{"compound": "Ta₂Mo₈Ge₃Si₃", "space_group": "C2", "method": "r²SCAN", "formation energy per atom [eV per atom]": -0.27}
{"compound": "Ga₄AlAs₄Sb", "space_group": "Imm2", "method": "GGA-PBE", "remark": "without LO-TO splitting", "highest-frequency Γ mode without LO–TO splitting [cm-1]": 355}
{"compound": "Ga₆PSb₅", "space_group": "P1", "system": "neutral V_Sb (site 3 of 5), 24-atom supercell", "method": "DFT-LDA", "average displacement of first-nearest-neighbor atoms away from the defect site [angstrom]": -0.354, "maximum host-atom displacement [angstrom]": 0.753}
{"compound": "CuI", "space_group": "P3m1", "system": "sheet, 1 layer", "method": "PBE+D3(BJ)", "average nearest-neighbour interatomic distance [angstrom]": 2.592, "height difference Δz between the highest and lowest atoms [angstrom]": 3.857, "unit-cell edge length a [angstrom]": 4.081}
{"compound": "Cd₈S₄Te₃Se", "space_group": "P3m1", "method": "mBJ", "calculated largest spacing between adjacent energy levels near the Fermi level [eV]": 1.403, "calculated highest occupied to lowest unoccupied eigenvalue gap [eV]": 1.403}
{"compound": "NaNO2", "space_group": "Imm2", "method": "r²SCAN", "volume [Å3/atom]": 12.8, "experiment": "volume 13.83 Å³/atom (diffraction)"}
{"compound": "baddeleyite-type NbNO", "space_group": "P21/c", "system": "(001) surface, 10.2 Å film", "method": "PBE0@PBE", "calculated E_gap [eV]": 3.61, "experiment": "NbNO (P21/c): band gap 2.1 eV (film)"}
{"compound": "O3-NaTiO2", "space_group": "R-3m", "system": "Zr substituting for Ti, 1 in 7", "method": "GGA-PBE", "unit-cell edge length a [angstrom]": 3.051, "unit cell dimension c [angstrom]": 16.64, "⟨d⟩ from the doped site to its 6 NNs [angstrom]": 2.124, "change in cell volume per atom [%]": 3.647}